First-principles data

Formula  Symmetry  Case  Theory  Remark  Result  experimental value
ZrGeTe4  Cmc21  -  HSE06@PBE  -  calculated band gap 0.71 eV  band gap 0.5 eV (photoresponse onset)
manganese iron antimonide MnFeSb  P4/nmm  -  PBEsol  -  magnetic moment per atom 0.00 μB/atom  -
Ti-Ta-Re compound TiTaRe$_2$  Pmmm  biaxial ε$_∥$ = +1%, (010) plane  PBEsol  -  cell parameter a 3.153 Å; b lattice parameter 4.318 Å; c-axis lattice parameter 4.548 Å; mass per unit volume 16.12 g/cm^3; average nearest-neighbour interatomic distance 2.673 Å; shortest Ti–neighbor distance in the first coordination shell 2.673 Å  -
ordered Na$_{0.5}$Li$_{0.5}$Ta$_{0.5}$Nb$_{0.5}$O$_3$  R3  biaxial ε$_∥$ = +1.2%, (0001) plane  PBE  -  effective mass of electrons 1.34 m_0  -
Cs$_2$S (cesium sulfide)  P6$_3$/mmc  -  PBE  -  formation enthalpy -0.93 eV/atom  Cs2S (Pnma): formation enthalpy -360 kJ/mol, or -1.24 eV/atom (298 K)
Mg6ZnO7  R-3m  +1% uniaxial strain along [11-20]  MACE-MPA-0 (machine-learned potential)  -  strain energy 0.779 meV per atom; uniaxial stress (tension positive) 2.546 GPa  -
GaAl2  P-3m1  -  PET-OMAD-S (machine-learned potential)  -  volume 16.5 Å³/atom  -
Hf4ZrN5  I4/mmm  +2% biaxial strain in the (001) plane  LAK  -  density of states N(E) averaged over approximately E$_F$ ± 0.2 eV 0.311 states/eV per atom  -
titanium platinum selenide TiPtSe$_4$  P2/m  -  PBE  doubtful  density of states N(E) averaged over approximately E$_F$ ± 0.2 eV 0.251 states/eV per atom  -
Sc2AlGaO6  Cm  at 12 GPa  PBEsol  -  cell parameter a 11.28 Å; b lattice parameter 2.986 Å; c-axis lattice parameter 6.287 Å; mass per unit volume 4.613 g/cm^3; average nearest-neighbour interatomic distance 1.891 Å; shortest Sc–neighbor distance in the first coordination shell 1.904 Å  -
K3Re2OBr10  I4/mmm  -3% uniaxial strain along [001], other dimensions held  PBE  -  maximum atom-resolved spin moment 0.961 μB  -
TaRuCN  P4/mmm  -  PET-MAD-S 1.6 (machine-learned potential)  -  B$_0$ 302 GPa  -
Ni$_3$Si (trinickel silicide)  Pm$\bar{3}$m  P = 5 GPa  CHGNet 0.3.0 (machine-learned potential)  -  volume 10.5 Å³/atom  -
platinum lead bismuth antimonide Pt$_4$PbBi$_2$Sb  Pmm2  -  PBE  -  volume 23.0 Å³/atom  -
AlB$_5$N$_6$  R32  biaxial ε$_∥$ = +1%, (0001) plane  revPBE+D3(BJ)  -  direction-averaged hole mass m$_h$ (harmonic mean) 1.011 m_0  -
CrN (chromium nitride)  I4/mmm  -  PBEsol  -  cell parameter a 2.884 Å; c-axis lattice parameter 4.059 Å; mass per unit volume 6.492 g/cm^3; average nearest-neighbour interatomic distance 2.030 Å; shortest Cr–neighbor distance in the first coordination shell 2.030 Å; largest Cr–ligand distance in the first coordination shell 2.039 Å  CrN (B1, Fm-3m): density 6.1 g/cm³ (X-ray density)